Crystal	Space group	System	Functional	Remark	Result	measured
hexagonal Zr$_{3}$Mo$_{2}$Si$_{3}$	#193	-	MACE-MPA-0 (machine-learned potential)	-	shear modulus (Hill average) 79.65 GPa; Young's modulus (Hill average) 207.2 GPa; elastic constant C11 300.1 GPa; elastic constant C12 135.1 GPa; elastic constant C13 76.44 GPa; elastic constant C33 385.6 GPa	-
hexagonal Ta$_{2}$NbN$_{3}$	#189	ε = +3% along [0001], all other strain components zero	SevenNet-l3i5 (machine-learned potential)	-	energy relative to the unstrained cell 17.86 meV/atom; uniaxial stress, positive in tension 16.28 GPa	-
cubic HgTe	#216	+0.8% [001] uniaxial strain	Stillinger-Weber (force field)	-	energy relative to the unstrained cell 0.201 meV/atom; uniaxial stress, positive in tension 0.240 GPa	-
rhombohedral ordered Cd$_{0.5}$Mg$_{0.5}$S	#160	+1.5% equibiaxial strain in (0001), other strain components zero	SevenNet-0 (machine-learned potential)	-	energy relative to the unstrained cell 4.169 meV/atom; mean in-plane stress, positive in tension 1.751 GPa	-
CdSnS2	R3m	+0.75% uniaxial strain along [1-100]	r2SCAN+rVV10	-	mean electron effective mass 0.40 m_e	-
tetragonal MnAuSb	#129	-	WC	doubtful: it includes the strain energy of another functional's geometry	formation energy 0.40 eV/atom	-
monoclinic FeMgO$_{2}$	#12	-	PBEsol	not the ground state	mean distance from the Mg site to its 6 nearest neighbours 2.082 Å	-
monoclinic ordered Hf$_{0.25}$Ti$_{0.5}$Zr$_{0.25}$N	#10	-	PBE	-	density of states within about 0.2 eV of the Fermi level 0.406 states/eV per atom	-
monoclinic ordered InAs$_{0.8}$Sb$_{0.2}$	#8	-	PBEsol	-	lattice constant a 14.44 Å; lattice constant b 4.359 Å; lattice constant c 10.67 Å; density 5.658 g/cm³; mean distance to the nearest neighbour 2.647 Å; β of the conventional cell 119.6 °	-
tetragonal Hf$_{3}$BC$_{2}$	#139	under 4 GPa pressure	rSCAN	-	density of states within about 0.2 eV of the Fermi level 0.252 states/eV per atom	-
trigonal LiNbO$_{3}$	-	-2% [11$\bar{2}$0] uniaxial strain	PBEsol	-	volume 10.4 Å³/atom	unstrained LiNbO3 (R3c): volume 10.62 Å³/atom (293 K, diffraction)
orthorhombic W$_{2}$TiVS$_{8}$	#25	-	vdW-DF-cx	-	calculated band gap 0.00 eV	-
monoclinic ordered Ge$_{0.25}$Si$_{0.75}$O$_{2}$	#5	-	PBE	-	lattice constant a 7.194 Å; lattice constant b 7.190 Å; lattice constant c 7.095 Å; density 2.578 g/cm³; mean distance to the nearest neighbour 1.639 Å; β of the conventional cell 90.29 °	-
trigonal Cd$_{2}$BeSeTe$_{2}$	#156	-	PBE	-	elastic constant C13 28.64 GPa; elastic constant C33 90.09 GPa; elastic constant C44 14.98 GPa; Poisson's ratio (Hill average) 0.320; longitudinal speed of sound in a polycrystal 3.529 km/s; transverse speed of sound in a polycrystal 1.815 km/s	-
monoclinic Si$_{2}$CO$_{6}$	#5	+2.4% [010] uniaxial strain	LDA	-	calculated band gap 6.17 eV	-
monoclinic ordered Ge$_{0.5}$SiSn$_{0.5}$C	#8	+1% [010] uniaxial strain	optB88-vdW	-	volume 15.8 Å³/atom	-
HfVO4	I41md	-	r²SCAN	-	density of states within about 0.4 eV of the Fermi level 0.249 states/eV per atom; spin polarisation near the Fermi level 99.92 %; largest spin moment on one atom 1.042 μB	-
monoclinic ordered Hf$_{0.5}$Ti$_{2.5}$CN	#5	-	WC	doubtful: it includes the strain energy of another functional's geometry	formation energy -1.14 eV/atom	-
tetragonal Sn$_{2}$GaTaO$_{6}$	#123	-	PBE	doubtful	hole mass (harmonic mean over directions) 0.405 m_e	-
cubic TiGe$_{3}$	#223	-	PET-OMat-S (machine-learned potential)	-	formation energy -0.02 eV/atom	-
monoclinic PtPdNi$_{2}$Ge$_{4}$	#6	+1% equibiaxial strain in (001)	r²SCAN	-	longest distance from Pt to its first shell of neighbours 2.923 Å; strain normal to the (001) plane -1.071 %	-
monoclinic TiW$_{4}$	#12	-2.25% [010] uniaxial strain	EAM (force field)	-	volume 16.1 Å³/atom	-
orthorhombic ordered Ga$_{0.75}$Al$_{0.25}$P$_{0.75}$Sb$_{0.25}$	#25	at the lattice parameters of Ga$_{3}$AlAs$_{3}$Sb	LDA	doubtful: the gap is so narrow that the bands may be inverted	mean electron effective mass 0.04 m_e	-
trigonal MnCoAsBr	#156	under 4 GPa pressure	LDA	-	net magnetic moment 0.70 μB/atom	-
orthorhombic HfVW$_{2}$Si$_{4}$	#25	at the lattice parameters of HfTiW$_{2}$Si$_{4}$	SCAN	-	calculated band gap 0.00 eV	-
trigonal ordered ZnS$_{0.5}$Se$_{0.5}$	#156	-2.4% equibiaxial strain in (0001)	MACE-MPA-0 (machine-learned potential)	-	volume 21.2 Å³/atom	-
CdAs	P63/mmc	-	optB86b-vdW	doubtful: it includes the strain energy of another functional's geometry	formation energy 0.17 eV/atom	-
H$_{4}$NF Ih	-	+0.5% equibiaxial strain in (0001)	PBEsol	-	calculated smallest direct gap 6.861 eV	-
HfO2	P42/nmc	-	SCAN	-	mean electron effective mass 0.89 m_e	-
Ce3ZrO8	P4/mmm	started as P-4m2	r²SCAN	doubtful: it includes the strain energy of another functional's geometry	energy relative to the P4/mmm structure -0.02 meV/atom	-
trigonal TiPtS$_{4}$	#164	-	PBE+D3(BJ)	-	volume 18.2 Å³/atom	-
orthorhombic CdSeO$_{3}$	#62	-	PBEsol	-	lattice constant a 6.269 Å; lattice constant b 8.060 Å; lattice constant c 5.313 Å; density 5.923 g/cm³; mean distance to the nearest neighbour 1.840 Å; shortest distance from Se to its first shell of neighbours 1.726 Å	a = 6.277, b = 8.085, c = 5.294 Å (298 K, diffraction, on the paper's own axes)